Simulation summary

HfW3Se6Te2 (space group P-6m2) by HSE06 hybrid DFT → calculated bandgap energy 0.00 eV
silicon dioxide (SiO2) (space group Cc), uniaxial [010] strain of -3.6%, laterally clamped by rev-vdW-DF2 → calculated bandgap energy 5.52 eV [lab value: unstrained SiO2 (hexagonal, P3121): band gap 8.9 eV (direct)]
ScAlN2 (space group Pmmn) by HSE03 → calculated bandgap energy 1.76 eV
AlGa2InO6 (space group Cm), uniaxially strained by -3% along [100] by DFT (PBE) → calculated bandgap energy 2.05 eV
rocksalt calcium selenide (space group Fm-3m), uniaxially strained by -1.2% along [111] by DFT (PBEsol) → calculated bandgap energy 1.80 eV [lab value: unstrained CaSe (NaCl type, Fm-3m): band gap 3.85 eV (single crystal, 2 K, indirect, X conduction band to Gamma valence band)]
Cd3ZnTe4 (space group P-43m) by DFT (PBEsol) → calculated bandgap energy 0.59 eV
WSTe (space group R3m), +2.25% [0001]/[1-100] shear strain by PBE+D3(BJ) → calculated bandgap energy 0.53 eV
Co6VTa (space group P-6m2), pressure: 12 GPa by MS2 → calculated bandgap energy 0.00 eV
WIn6O12 (space group R-3), (0001) in-plane biaxial strain of +1.5%, no out-of-plane cell relaxation by DFT (PBEsol) → calculated bandgap energy 1.85 eV
indium monosulfide (InS) (space group R3m), lattice fixed to that of InSe by HSE06@PBE → calculated bandgap energy 0.84 eV [lab value: unstrained InS (orthorhombic, Pnnm): band gap 1.9 eV]
SiGe (space group P3m1), pressure: 1 GPa by GFN1-xTB (tight binding) → calculated bandgap energy 0.19 eV [lab value: Si0.5Ge0.5 (alloy, amorphous): optical gap 1.45 eV (film, hydrogenated a-Si,Ge:H, about 50 at.% Ge, glow discharge, Tauc plot)]
Fe3CuZn4 (space group Im-3m) by DFT (PBEsol) (remark: not the ground state) → calculated bandgap energy 0.00 eV
Co2PdFe (space group P21/m), -2.25% biaxial strain in the (001) plane, other dimensions held by DFT (PBEsol) → calculated bandgap energy 0.00 eV
LaBeSbO (space group P4/nmm) by B3LYP → calculated bandgap energy 1.65 eV
WTi (space group P4/mmm) by DFT (PBEsol) → calculated bandgap energy 0.00 eV
Sn2HfBa3O9 (space group P4/mmm), uniaxially strained by -1% along [110] by DFT (PBEsol) → calculated bandgap energy 1.61 eV
LaRbS2 (space group R-3m), uniaxially strained by +1.6% along [0001] by HSE06@PBE → calculated bandgap energy 3.54 eV [lab value: LaRbS2 (R-3m): band gap 3.84 eV (doped, band edge in photoluminescence excitation)]
1T-tin(IV) sulfide, +3% [11-20]/[1-100] shear strain by PBE0 → calculated bandgap energy 2.54 eV [lab value: unstrained SnS2 (P-3m1): band gap 2.28 eV (single crystal, 300 K, indirect, XPS and IPES)]
rutile hafnia by GW (G0W0 from LDA) → calculated bandgap energy 5.88 eV [lab value: HfO2 (P21/c): band gap 5.9 eV]
4H-silicon carbide (space group P63mc) by DFT (PBEsol) → calculated bandgap energy 2.11 eV [lab value: band gap 3.25 eV (4H, indirect)]
B3AlP4 (space group P-4m2) by DFT (PBE) → calculated bandgap energy 0.52 eV
InAl2GaSe6, sheet, +3.6% biaxial strain in its plane by optB88-vdW → calculated bandgap energy 0.60 eV
NiCoRu2 (space group P2/m) by DFT (PBE) → calculated bandgap energy 0.00 eV
BST50 (BaSrTi2O6) (space group Cm), uniaxially strained by -1.5% along [010] by TPSS → calculated bandgap energy 2.11 eV [lab value: Ba0.5Sr0.5TiO3 (alloy, Pm-3m): optical gap 3.96 eV (film)]